Computed values

According to DFT (PBEsol), orthorhombic ordered AlP0.5As0.5 (Pmn2_1, #31) (+2.4% strain along [010], no Poisson relaxation) has a hole mass (harmonic mean over directions) of 0.355 m_e, an energy relative to the unstrained cell of 5.198 meV/atom and a uniaxial stress, positive in tension of 3.233 GPa.
At the CHGNet 0.3.0 (machine-learned potential) level, Ni3In (P63/mmc) (+4.5% biaxial strain in the (0001) plane) shows an energy relative to the unstrained cell of 22.60 meV/atom and a mean in-plane stress, positive in tension of 5.246 GPa.
At the GFN1-xTB (tight binding) level, fcc Pd (under biaxial strain of +0.75% in the (111) plane) shows a volume of 16 Å³ per atom. As measured, unstrained Pd (Fm-3m) has a volume of 14.71 Å³/atom (diffraction).
At the DFT (r2SCAN) level, orthorhombic Al4Se4TeS (Pmm2, #25) (under biaxial strain of -3% in the (100) plane) (remark: doubtful) shows a hole mass (harmonic mean over directions) of 0.648 m_e.